crystal & space group & case & theory & result & experiment \\
\hline
ScCuIn & F-43m, No. 216 & - & HSE & atomic volume 20.6 A^3/atom & - \\
Al$_{4}$PAsSb$_{2}$ & I-42m, No. 121 & - & DFT-LDA & atomic volume 24.6 A^3/atom & - \\
Mg$_{3}$ZnSeTe$_{3}$ & R3m, No. 160 & - & r2SCAN+D3(BJ)-ATM & formation enthalpy -1.00 eV/atom & - \\
Mg$_{2}$AgAlS$_{4}$ & I-42m, No. 121 & - & GGA-PBEsol & elastic constant C$_{33}$ 76.42 GPa; elastic constant C$_{44}$ 26.80 GPa; VRH Poisson's ratio 0.363; polycrystalline longitudinal sound velocity 5.499 km/s; speed of sound (shear waves, polycrystal) 2.550 km/s; θ$_{D}$ from the mean sound velocity 306.9 K & - \\
GaAlN2 & P4/nmm & -0.8% biaxial strain in the (001) plane & sX-LDA & calculated E$_{gap}$ 3.06 eV & - \\
Hf3In & Pm-3n & - & r²SCAN & atomic volume 21.6 A^3/atom & - \\
Sn$_{2}$GeC$_{9}$ & P3m1, No. 156 & - & rMS-RPBEl & density of states N(E) averaged over approximately E$_{F}$ ± 0.4 eV 0.171 states/eV per atom & - \\
niobium nitride (NbN) & Pm-3m, No. 221 & - & r2SCAN+rVV10 & atomic volume 12.9 A^3/atom & NbN (Fm-3m): volume 10.57 Å³/atom (diffraction) \\
CdInAlTe4 & I-4 & - & r²SCAN & lowest optical phonon frequency at Γ (imaginary shown as negative) 50.02 cm⁻¹; lattice thermal conductivity at 300 K, averaged over x, y and z 3.386 W/m·K; κ$_{ph}$(300 K) perpendicular to the c axis 3.065 W/m·K; lattice contribution to the c-axis thermal conductivity at 300 K 4.027 W/m·K; directionally averaged lattice thermal conductivity at 300 K without isotope scattering 3.431 W/m·K & - \\
FrLiHgTe$_{2}$ & I-4m2, No. 119 & - & DD-r2SCANH & calculated E$_{gap}$ 1.71 eV & - \\
Zn$_{2}$Si$_{2}$Sb$_{3}$As & C2, No. 5 & - & HSE & calculated E$_{gap}$ 1.13 eV & - \\
CsKBe$_{2}$Br$_{6}$ & Cm, No. 8 & - & GGA-PBEsol & atomic volume 31.4 A^3/atom & - \\
TaAg$_{2}$ & Cmcm, No. 63 & - & PET-OMat-S (machine-learned potential) & K$_{0}$ 132 GPa & - \\
Li$_{2}$AlIrO$_{4}$ & P2/m, No. 10 & -1% biaxial strain in the (100) plane & r2SCAN+SOC & energy relative to the unstrained structure 2.368 meV atom⁻¹; mean biaxial stress (tension positive) -4.306 GPa & - \\
TlGaCl$_{2}$F$_{4}$ & C2/m, No. 12 & - & r²SCAN & lowest optical phonon frequency at Γ (imaginary shown as negative) 77.29 cm⁻¹; ε$_{∞}$ (isotropic average) 3.194; directionally averaged long-wavelength refractive index 1.787 & - \\
Zr$_{3}$GeO$_{8}$ & I-42m, No. 121 & +0.75% shear strain between [001] and [110] & GGA-PBEsol & energy relative to the unstrained structure 0.059 meV atom⁻¹; shear stress σ$_{s}$ 0.231 GPa & - \\